DFT results

Calculations on FeCo2Sn (P4/mmm) with PBEsol yield a net magnetization of 1.31 μB/atom. In the lab, FeCo2Sn (Fm-3m) shows a saturation moment per atom of 1.295 μB (film, 5 K, magnetometry).

With HSE06, we obtain for cadmium gold phosphide (CdAu5P) (P4/mmm, no. 123) a calculated band gap of 0.00 eV.

Calculations on uranium rhodium carbide (U2RhC2) (I4/mmm, no. 139) with PBEsol+SOC (remark: doubtful) yield a net magnetization of 0.17 μB/atom.

With LMBJ, we obtain for CuAs2O6 (P-1) (-1.6% uniaxial strain along [010]) a highest spin moment of any atom of 0.811 μ_B.

Calculations on ordered Ba0.5Sr0.5ZrO3 (Pmm2, no. 25) with PBEsol yield a calculated direct band gap of 3.471 eV.

Calculations on copper nickel telluride (Cu3NiTe4) (P-43m, no. 215) (fixed Cu3ZnTe4 cell) with r2SCAN+rVV10 yield a DOS within ~0.2 eV of EF of 0.622 states/eV per atom.

Calculations on Cd7SSe4Te2 (R-3m, no. 166) with MACE-MPA-0 (machine-learned potential) yield a V/N of 24.7 Å^3/atom.

With r2SCAN, we obtain for strontium osmium iron oxide (SrOsFeO6) (P-31m, no. 162) (remark: not the ground state; doubtful: it includes the strain energy of another functional's geometry) a ΔHf of -1.64 eV per atom.

With PET-OMat-S (machine-learned potential), we obtain for Sr2Fe3O3S2 (Pbam) (remark: doubtful: it relaxed to a cell whose proportions differ from the given one's by over 8%) a V/N of 15.9 Å^3/atom.

Calculations on CdMg7S6Se2 (P3m1) with r2SCAN yield a mass density of 2.759 g cm⁻³, an average nearest-neighbor distance of 2.468 Å, a lattice parameter a of 4.073 Å, a length of lattice vector c of 26.51 Å and an average distance from the Mg site to its 4 nearest neighbors of 2.486 Å.

Calculations on PuSi3 (P4/mmm) with r2SCAN yield a V/N of 16.3 Å^3/atom.

Calculations on Pb5S2Se2Te (C2/m) with OFR2 (remark: doubtful: it includes the strain energy of another functional's geometry) yield a ΔHf of -0.60 eV per atom.